tetragonal AlIn₂P₂As [#119]; PBEsol; min. optical phonon freq. at Γ (imag. as negative) 55.30 1/cm
trigonal KBa₂Bi₃O₉ [#164]; PBEsol; near-Fermi-level density of states (DOS, window half-width ≈ 0.4 eV) 0.099 states/eV per atom
cubic SrTiO₃ [#221], shear strain of +1.5% between the [110] and [001] directions; GW (G0W0@LDA); calculated direct gap Eg,dir 3.698 eV [experimental value: unstrained SrTiO3 (perovskite, Pm-3m): smallest direct gap 3.75 eV (ellipsometry)]
rhombohedral Ga₂Se₃ [#167]; PBEsol; mean atomic volume 21.3 Å3/atom [experimental value: Ga2Se3 (Cc): volume 24.56 Å³/atom (diffraction)]
half-Heusler HfNiSi; PBEsol (remark: without LO-TO splitting); maximum zone-center phonon frequency (no LO-TO splitting) 311 1/cm
monoclinic SnSi₃C₂Ge₂ [#8], under biaxial strain of -1% in the (010) plane; PBE; unit-cell edge length a 16.15 Å; cell length b 3.067 Å; unit-cell edge length c 5.251 Å; ρ 4.785 g/cm3; mean nearest-neighbor separation 2.079 Å; smallest first-neighbour distance of germanium 2.476 Å
orthorhombic KYAl₂Sb₂ [#25], P = 3 GPa; PBE; mean atomic volume 26.8 Å3/atom
orthorhombic Ga₃PNSb [#44]; PBE; ΔHf -0.03 eV/atom
orthorhombic AlTaO₄ [#36], uniaxial strain ε = -3% along [001]; PBEsol0; calculated direct gap Eg,dir 5.282 eV
Ca2In2O5 [Ima2], +0.5% biaxial strain in the (001) plane; PBE; mean atomic volume 14.7 Å3/atom
ZrSnSe4, sheet, -1% uniaxial strain along a shortest lattice vector; WC; near-Fermi-level density of states (DOS, window half-width ≈ 0.2 eV) 0.191 states/eV per atom
MgSiAs2 [R-3m]; PBEsol (remark: without LO-TO splitting); maximum zone-center phonon frequency (no LO-TO splitting) 256 1/cm
In3Ga5Se8, sheet, -1% biaxial strain in its plane; LDA (remark: doubtful); ionization potential (IP) 5.99 eV
orthorhombic La₂PtAlSn₂ [#44], under biaxial strain of +2.4% in the (001) plane; SevenNet-l3i5 (machine-learned potential); mean atomic volume 27.3 Å3/atom
orthorhombic TaTiN₂ [#44]; PET-OMat-S (machine-learned potential); ΔHf -1.39 eV/atom
TaNbB2 [Amm2], +3% uniaxial strain along [100]; PET-MAD-S 1.6 (machine-learned potential); mean atomic volume 11.6 Å3/atom
cubic Tl₃CrF₆ [#225]; r2SCAN; largest atomic spin magnetic moment 2.880 μ_B
rhombohedral Mg₂SnGeO₆ [#146]; MACE-MPA-0 (machine-learned potential); C44 69.02 GPa; Poisson's ratio (Voigt–Reuss–Hill average) 0.272; longitudinal sound velocity vl (polycrystalline) 7.093 km/s; polycrystalline shear wave velocity 3.968 km/s; θD from elastic constants 593.0 K
W2MoS4Se2, sheet, +4% biaxial strain in its plane; HSE06@PBE; calculated direct gap Eg,dir 1.857 eV
hexagonal CO₂ [#182]; PBEsol; calculated energy band gap 5.58 eV
NiAs-type MoN [P63/mmc], +1.5% biaxial strain in the (0001) plane; vdW-DF-cx; near-Fermi-level density of states (DOS, window half-width ≈ 0.2 eV) 0.496 states/eV per atom; average band velocity magnitude at EF 6.662 10⁵ m/s
tetragonal HfO₂, (001) biaxial strain, ε∥ = +3%, ε⊥ = 0; PBE0@PBE; calculated energy band gap 6.81 eV [experimental value: HfO2 (phase not stated): band gap 6.0 eV (gate dielectric)]
rhombohedral CuNiTe₂ [#166]; PET-OMat-S (machine-learned potential); min. optical phonon freq. at Γ (imag. as negative) 67.78 1/cm
tetragonal AgInTe₂ [#115], P = 1.5 GPa; PBE+D3(BJ) (remark: without LO-TO splitting); maximum zone-center phonon frequency (no LO-TO splitting) 180 1/cm [experimental value: AgInTe2 (I-42d) at ambient pressure: highest zone-centre phonon 168 cm⁻¹ (far-infrared reflectivity)]
Rb2Pd3Se4 [Fddd], -1% uniaxial strain along [010]; PBEsol; unit-cell edge length a 6.377 Å; cell length b 10.97 Å; unit-cell edge length c 27.04 Å; ρ 5.663 g/cm3; mean nearest-neighbor separation 2.709 Å; smallest first-neighbour distance of rubidium 3.611 Å [experimental value: Rb2Pd3Se4 (Fddd): a = 11.076 Å (Guinier X-ray powder diffraction, on the paper's own axes)]
TiS₂, ultrathin sheet; PBE; ionization potential (IP) 5.79 eV
Ru2Ni2CuAl5 [P2/m], +2.4% uniaxial strain along [001]; PBEsol; unit-cell edge length a 6.353 Å; cell length b 2.981 Å; unit-cell edge length c 6.702 Å; ρ 6.787 g/cm3; mean nearest-neighbor separation 2.521 Å; smallest first-neighbour distance of aluminum 2.484 Å
cubic Lu₃PbS₄ [#221]; PBE; Poisson's ratio (Voigt–Reuss–Hill average) 0.302; longitudinal sound velocity vl (polycrystalline) 3.970 km/s; polycrystalline shear wave velocity 2.113 km/s; θD from elastic constants 253.1 K
orthorhombic CsAlSeTe [#69], uniaxial strain ε = +1.5% along [010]; PBE0@PBE; calculated energy band gap 3.67 eV
monoclinic LiZnN [#14]; PBEsol; directionally averaged hole effective mass (harmonic mean) 0.218 m_0; Voigt–Reuss–Hill shear modulus 45.77 GPa; Young's modulus E in the Hill approximation 114.6 GPa; largest normal-mode wavenumber at the simulation cell's Brillouin-zone center 651.0 1/cm; Poisson's ratio (Voigt–Reuss–Hill average) 0.252; longitudinal sound velocity vl (polycrystalline) 5.651 km/s
NbO2 [C2/m], +1.5% biaxial strain in the (001) plane; PBE; E_strain 6.596 meV atom⁻¹; mean in-plane normal stress in the tension-positive convention 5.399 GPa
Sr3GaPO7 [P63mc]; MACE-MPA-0 (machine-learned potential) (remark: without LO-TO splitting); maximum zone-center phonon frequency (no LO-TO splitting) 1129 1/cm